DFT results

Compound & Space group & System & Functional & Remark & Result & experimental value \\
\hline
MnP-type FeAs & Pnma & - & r2SCAN+rVV10 & - & calculated bandgap energy 0.0 eV & band gap = 0 eV (metallic, no gap) \\
Li$_{24}$Nb$_7$MoO$_{32}$ & Cm & - & r2SCAN & - & K$_0$ 104 GPa & - \\
(023)-oriented MgV$_2$O$_5$ surface & Cmcm & - & r2SCAN+U & - & H$_2$O adsorption energy at a metal or metalloid cation site -1.83 eV; NH$_3$ adsorption energy at a metal or metalloid cation site -1.94 eV; relative energy of adsorption ΔE$_{ad}$(H$_2$O) − ΔE$_{ad}$(NH$_3$) at a surface metal or metalloid ion 0.11 eV & - \\
(20$\bar{1}$)-oriented La$_3$Pt$_4$In$_7$ surface & C2/m & - & r2SCAN+rVV10 & - & surface energy γ 1.2 J/m^2 & - \\
Ba$_2$Y$_2$O$_5$ & C2/m & interstitial fluorine atom ($\mathrm{F_{i}}$) & r2SCAN & - & partial atomic volume of a single added F atom 4.0 Å3; net spin moment change of the simulation cell after inserting one fluorine atom 0.02 Bohr magnetons & - \\
La17Bi6InO36 & P1 & - & r2SCANh & - & calculated E$_g$^SOC 3.52 eV; density ρ 6.67 g/cm3 & - \\
ThIr2O6 & P-31m & (2-1-11) surface & r2SCAN & - & surface energy γ 1.3 J/m^2 & - \\
Cu$_2$ZnSiS$_4$ & Pmn2$_1$ & - & r2SCAN+rVV10 & - & particle flatness (Wulff model) 1.35; Wulff-shape surface energy Σγ_hkl A$_{hkl}$/ΣA_hkl 0.586 J/m^2; 5 nm particle formation energy -0.586 eV/atom & - \\
(411)-oriented MnSn$_{15}$Te$_{16}$ surface & Im$\bar{3}$m & - & r2SCAN+rVV10 & - & surface energy γ 0.4 J/m^2 & - \\
(101)-oriented Ag$_2$BeSiO$_4$ surface & Pca2$_1$ & - & r2SCAN & - & surface energy γ 0.8 J/m^2 & - \\
SiSe & C2/m & - & r2SCAN+rVV10 & - & formation energy from the elements -0.3 eV/atom & - \\
HfBe2 & P6/mmm & (10-11) surface & r2SCAN & on (10−11), with the saddle 0.77 eV below the gas & r2SCAN activation energy for H$_2$O dissociation from the gas phase 0.00 eV & - \\
NaSbO$_2$ & Pbca & - & r2SCAN & - & formation energy from the elements -1.6 eV/atom & - \\
KNaTiO3 & C2/c & - & HSE06 & - & calculated minimum direct band gap 5.51 eV; density ρ 3.04 g/cm3; formation energy ΔE$_{cp}$ relative to the most competing phases -16 meV/atom & - \\
LiTaTeO6 & P-421m & (001) surface & r2SCAN+rVV10 & - & surface energy γ 0.6 J/m^2 & - \\
Ba$_2$YGaTe$_5$ & Cmc2$_1$ & - & r2SCAN+rVV10 & - & average volume per atom 36 Å³ per atom & volume = 34.73 Å³/atom (153 K, diffraction) \\
SrMg$_8$Hg$_3$Zn$_4$S$_{16}$ & I$\bar{4}$m2 & - & r2SCANh & - & magnetic moment 0.0 Bohr magnetons per atom & - \\
PdAl$_{31}$Bi$_{16}$P$_{16}$ & C2 & - & r2SCAN+rVV10 & - & average volume per atom 25 Å³ per atom & - \\
Cd$_2$ZnS$_3$ & Cc & - & r2SCAN+rVV10 & - & K$_0$ 68 GPa & - \\
Mn4Co5Ga & R-3m & (11-20) surface, slab: large & RPBE & - & RPBE ΔE$_{ads}$(*H) -0.65 eV; RPBE ΔE$_{ads}$(*N) -1.15 eV; DFT-RPBE ΔΔE_ads(H − N) 0.50 eV & - \\
Cu$_2$CdGeTe$_2$Se$_2$ & C2 & interstitial hydrogen atom ($\mathrm{H_{i}}$) & the study of a defect (r2SCAN+rVV10, against HSE06's band edges) & - & defect formation energy at mid-gap under the most favorable growth conditions 1.68 eV & - \\
ScSbS$_3$ & Pnma & - & HSE06 & - & calculated minimum direct band gap 2.19 eV; calculated E$_g$^SOC 2.07 eV & - \\
SrPtSn & Pnma & (100) surface & r2SCAN & - & vacuum work function 2.4 eV & - \\
Pd$_4$GeAs$_3$ & Pm & - & r2SCAN & - & shear modulus μ 30 GPa; elastic modulus (E) 84 GPa & - \\
(101)-oriented Li$_3$Sr$_2$Sn$_5$ surface & Ibam & - & RPBE & - & E$_{ads}$ of COOH (RPBE) -0.83 eV; E$_{ads}$ of HCOO (RPBE) -2.43 eV; E$_{ads}$(COOH) − E$_{ads}$(HCOO) (RPBE) 1.593 eV & - \\
BaCu$_3$Al$_2$ & Cmmm & - & r2SCAN & - & calculated bandgap energy 0.0 eV & - \\
Na$_2$MoO$_4$ & Fd$\bar{3}$m & neutral molybdenum vacancy defect (VMo), Mo-rich & r2SCAN & - & energy of formation 12.8 eV & - \\
(0001)-oriented TaW$_4$ surface & R$\bar{3}$m & - & r2SCAN & - & surface energy γ 3.6 J/m^2 & - \\
(231)-oriented Ti$_4$Pb surface & I4/m & - & r2SCAN & - & surface energy γ 1.6 J/m^2 & - \\
VSCl & C2/m & - & r2SCAN+D4 & - & average volume per atom 20 Å³ per atom & - \\
Zn$_2$GaO$_2$N & Cmc2$_1$ & zinc interstitial ($\mathrm{Zn_{i}}$) & the study of a defect (r2SCAN, against HSE06's band edges) & - & defect formation energy at mid-gap under the most favorable growth conditions 1.63 eV; midgap interstitial formation energy E$_{form}$ relative to the elemental phase 1.63 eV & - \\
Ba3Ru2O9 & R-3c & (10-14) surface & r2SCAN & - & vacuum work function 4.8 eV & - \\